Simulation summary

tetragonal GeSiO4 in I41md (+1% strain applied along the [110] axis) was studied in MACE-MPA-0 (machine-learned potential), where its energy relative to the unstrained cell equals 0.655 meV/atom and its uniaxial stress, positive in tension equals 2.379 GPa.

When ZnSe (P63mc) is measured, the band gap is 2.8 eV (wurtzite). Within GW (G0W0 from PBEsol), wurtzite ZnSe in P63mc is found to have a calculated band gap of 2.4 eV.

Measurements on FeNi3 (Pm-3m) find a volume of 11.14 Å³/atom (diffraction). awaruite (FeNi3) was studied in DFT (PBEsol), where its volume equals 11 Å³ per atom.

Within DFT (PBE), NbFeP in Pnma is found to have a lattice constant a of 6.155 Å, a lattice constant b of 3.598 Å and a lattice constant c of 6.966 Å.

monoclinic InSc2Y2N5 in Cm was studied in DFT (PBEsol), where its lattice constant a equals 10.40 Å, its lattice constant b equals 4.685 Å, its lattice constant c equals 7.374 Å, its density equals 5.887 g/cm³, its mean distance to the nearest neighbour equals 2.266 Å and its β of the conventional cell equals 134.7 °.

trigonal Ga3InTe4 in P3m1 was studied in PBE+rVV10L, where its energy of formation equals -0.3 eV per atom.

Within GW (G0W0 from PBE), rhombohedral LaRbF4 in R-3m (remark: doubtful) is found to have a calculated smallest direct gap of 13.73 eV.

Experimentally, Al2SiO5 (P-1) has a band gap of 9.4 eV (kyanite, 300 K, normal-incidence specular reflectance). kyanite (Al2SiO5) was studied in HSE06@PBE, where its calculated band gap equals 7.7 eV.

Within PBE+D3, orthorhombic Na2Se3 in Cmc21 is found to have an energy of formation of -0.7 eV per atom.

hexagonal Pb3NiPr5 in P63/mcm was studied in DFT (PBE), where its volume equals 31 Å³ per atom.

Within SevenNet-l3i5 (machine-learned potential), Ca2TiVO6 in P4/mmm is found to have an elastic constant C44 of 77.75 GPa, a Poisson's ratio (Hill average) of 0.319, a longitudinal speed of sound in a polycrystal of 8.221 km/s, a transverse speed of sound in a polycrystal of 4.240 km/s and an elastic Debye temperature of 624.7 K.

Within DFT (PBE), GaNO4 in P3221 is found to have a volume of 11 Å³ per atom.